First-principles data

HSE06@PBE predicts that a neutral vacant S site (VS) (site 2 of 3) in Zn4S3Se (space group P3m1, No. 156) (32-atom cell) has a calculated maximum gap around the Fermi energy of 2.193 eV and a calculated energy gap between occupied and unoccupied states of 2.193 eV. revPBE gives substitutional Cu on the Ru site (CuRu) in intermetallic RuCoAl2 (space group Fm-3m, No. 225) (1 in 8) a density of states N(E) averaged over approximately E_F ± 0.4 eV of 0.439 states/eV per atom. LDA predicts that the (110) face of half-Heusler BiPtLu (6.9 Å film) has a density of states N(E) averaged over approximately E_F ± 0.2 eV of 0.341 states/eV per atom. GGA-PBE gives the (111) face of Ni (space group Fm-3m, No. 225) (5.9 Å film) a magnetic moment of 0.70 μB per atom. LDA predicts that ScGe2SbS5 (space group P3m1, No. 156) has a CBM effective mass of 0.73 m₀. Measurements on ZrO2 (tetragonal, P42/nmc) find a mean surface energy of 0.9 J/m² (powder, nanostructure, surface enthalpy, nanocrystalline, area from XRD crystallite size, oxide melt solution calorimetry). r²SCAN gives the (100) surface of ZrO2 (space group P42/nmc) (10.8 Å film) (remark: doubtful: it includes the strain energy of another functional's geometry) a specific surface energy of 1.30 J m⁻². Measurements on NiSi2 (Fm-3m) find a work function of 5.03 eV. GGA-PBE predicts that the (111) face of fluorite-type NiSi2 (15.6 Å film) has a work function Φ of 4.51 eV. Measurements on GaCsS2 (C2/c) find a = 10.572, b = 10.571, c = 16.085 Å (monoclinic TlGaSe2 type, layered, single crystal, 293 K, single-crystal XRD, on the paper's own axes). r²SCAN gives GaCsS2-mC16 a lattice constant a of 7.497 Å, a cell length b of 12.33 Å, a lattice parameter c of 5.923 Å, a volumetric mass density of 3.514 g cm⁻³, a ⟨d_NN⟩ of 2.638 Å and a mean Cs–neighbor distance (8 nearest neighbors) of 3.725 Å. HSE06@PBE gives a sheet of HfZrSe4 (hafnium zirconium selenide) (space group C2/m, No. 12) (1 layer) a valence band maximum below the vacuum level of 6.02 eV. GGA-PBE predicts that intermetallic NiAl (space group Cmmm, No. 65) (under +1.6% of biaxial strain in the (110) plane) has a density of states N(E) averaged over approximately E_F ± 0.4 eV of 0.446 states/eV per atom. GGA-PBE gives a neutral interstitial H atom (H(i)) in TiZrN2 (titanium zirconium nitride) (space group P4/mmm, No. 123) (32-atom cell, from the pure elements) a ΔE_f of 1.73 eV. Experiment gives CdSe (P63mc) a longitudinal speed of sound of 3.86 km/s (300 K), a transverse speed of sound of 1.54 km/s (single crystal, 300 K, piezoelectrically active shear mode) and a Debye temperature of 180 K. GGA-PBE gives sphalerite-type CdSe a v_L (polycrystal) of 3.464 km s⁻¹, a transverse elastic wave velocity in the polycrystal of 1.625 km s⁻¹ and a Debye temperature from elastic wave velocities of 175.3 K. LDA predicts that Sn3SiGe5C9 (space group P31m) has an average volume per atom of 12.5 Å3/atom. PBE+D3(BJ) predicts that HfSn3S8 (hafnium tin sulfide) (space group P2/m, No. 10) has a lattice constant a of 6.353 Å, a cell length b of 3.644 Å, a lattice parameter c of 11.61 Å and a ∠(a, c) of the conventional cell of 90.80 degrees. rev-vdW-DF2 gives a neutral Bi interstitial in GeBiSb3Te7 (space group P3m1) (36-atom cell) a largest displacement of a host atom of 0.460 Å. GGA-PBEsol gives the (100) surface of beta-Ga2O3 (space group C2/m) (11.9 Å film) a valence band maximum below the vacuum level of 7.07 eV. MACE-MPA-0 (machine-learned potential) gives Na2TaNbO6 (sodium tantalum niobium oxide) (space group R-3, No. 148) an average volume per atom of 12.3 Å3/atom. HSE predicts that Li2TaNbO6 (lithium tantalum niobium oxide) (space group C2, No. 5) has a calculated band gap of 5.34 eV. GGA-PBEsol gives substitutional C on the N site (CN) (next to 3 Hf and 3 Zr) in HfZrN2 (hafnium zirconium nitride) (space group C2/m, No. 12) (25% C) a density of states N(E) averaged over approximately E_F ± 0.4 eV of 0.280 states/eV per atom. GGA-PBEsol gives Si2GeSn (space group R3m, No. 160) (remark: doubtful: the gap is so narrow that the bands may be crossed or inverted) a calculated band gap of 0.02 eV. In experiments on Ti (phase not stated), the mean surface energy is 1.7 J/m² (high temperature, printed temperature unit doubtful). CHGNet 0.3.0 (machine-learned potential) predicts that the (110) face of face-centered cubic Ti (14.3 Å film) has a specific surface energy of 0.99 J m⁻². MACE-MPA-0 (machine-learned potential) predicts that intermetallic Co6Pd (space group C2/m, No. 12) has a Hill-averaged shear modulus G_H of 97.86 GPa, a Hill-averaged Young's modulus of 250.5 GPa, a Poisson's ratio (Hill) of 0.280, a v_L (polycrystal) of 5.852 km s⁻¹, a transverse elastic wave velocity in the polycrystal of 3.235 km s⁻¹ and a Debye temperature from elastic wave velocities of 473.1 K. HSE06@PBE predicts that a sheet of WMoO4Br4 (space group Pm) (1 layer) has a calculated min. direct gap of 2.295 eV. LAK predicts that Rh3Te2 (rhodium telluride) (space group Cmcm, No. 63) has a density of states N(E) averaged over approximately E_F ± 0.4 eV of 0.582 states/eV per atom. GGA-PBE predicts that the (100) face of Ga6P3Sb2As (space group C2, No. 5) (12.3 Å film) has a specific surface energy of 0.49 J m⁻². GGA-PBEsol gives HfZrTi2O8 (hafnium zirconium titanium oxide) (space group Imm2, No. 44) a lattice constant a of 6.663 Å, a cell length b of 6.679 Å and a lattice parameter c of 6.168 Å. r2SCAN+SOC gives a neutral vacant Sn site (VSn) in intermetallic Zr3Sn (space group Fm-3m, No. 225) (32-atom cell) a density of states N(E) averaged over approximately E_F ± 0.4 eV of 1.240 states/eV per atom. r²SCAN predicts that the (111) face of L12 Co3Ta (6.2 Å film) has a specific surface energy of 3.09 J m⁻². GGA-PBEsol predicts that intermetallic CoNiCu2 (space group Pmm2, No. 25) has a magnetic moment of 0.49 μB per atom. HSE06@PBE gives the (11-20) face of Zn2SSe (space group R3m, No. 160) (7.9 Å film) an electron affinity (EA) of 3.51 eV. r²SCAN predicts that a neutral As vacancy in zinc-blende AlAs (space group F-43m) (32-atom cell, As-rich) (remark: doubtful: it includes the strain energy of another functional's geometry) has a ΔE_f of 4.90 eV. MACE-MPA-0 (machine-learned potential) predicts that a neutral C vacancy (site 4 of 5) in MoSi4C5 (space group P3m1) (40-atom cell, from the pure elements) has a ΔE_f of 2.42 eV.